DFT results

Compound  Space group  System  lab value  Functional  Volume [Å³/atom]
AlNbPt2  P4/mmm, No. 123  -  -  r²SCAN  15
Cu4Ta3NbO12  C2, No. 5  -  -  r2SCAN+D3(BJ)  13
Ti2Ir3Al  P4/mmm  -  -  HISS  14
TiTeSe2S2  P-1, No. 2  under biaxial strain of +2.4% in the (100) plane  -  r2SCAN+D3(BJ)  24
antiperovskite Sc3InN  -  -3% uniaxial deformation along [111]  unstrained Sc3InN (Pm-3m): volume = 17.60 Å³/atom (diffraction)  HISS  17
ScRh2Cu  P4/mmm, No. 123  -  -  r2SCAN+rVV10  14
YLuNi2Sb2  P-4m2, No. 115  -  -  r²SCAN  21
MgCu3  I4/mmm, No. 139  -  -  GGA-PBEsol  13
RbLiZnSe2  I-4m2, No. 119  -  -  r2SCAN+D3(BJ)  24
NaGeAs  P63mc, No. 186  -  -  WC  24
Co7Cu  Fm-3m, No. 225  -  -  HSE  12
Na2AsPS4  P1, No. 1  -1% uniaxial deformation along [001]  -  GGA-PBEsol  23
B20 RuSi  -  +1.5% uniaxial deformation along [001]  -  HSE  13
La2Co2AlSi  P4mm, No. 99  -  -  r²SCAN  21
ordered Sn0.25Ge0.75  R3m, No. 160  under biaxial strain of -0.5% in the (0001) plane  -  GGA-PBEsol  26
blue gold (AuIn2)  -  +0.75% uniaxial deformation along [110]  unstrained AuIn2 (Fm-3m): volume = 22.91 Å³/atom (diffraction)  optB88-vdW  25
Ti2WNi  Immm, No. 71  -  -  r2SCAN+rVV10  14
Ti2TaWN2  P4mm  -  -  r2SCAN+SOC  12
Ba2SeH2  I4/mmm, No. 139  -  -  HSE  24
Rb2CdZnBi2  P-6m2, No. 187  -  -  r²SCAN  38
Mg2La2Cu2Si3Ge  C2, No. 5  -  -  vdW-DF2  21
rock-salt ZrN  Fm-3m  -0.8% biaxial strain in the (111) plane  unstrained ZrN (Fm-3m): volume = 11.99 Å³/atom (diffraction)  r2SCAN-L  12
chalcopyrite CuAlTe2  -  -  -  PET-OMAD-S (machine-learned potential)  27
Ru2CuAl  P4/mmm, No. 123  -  -  LDA  12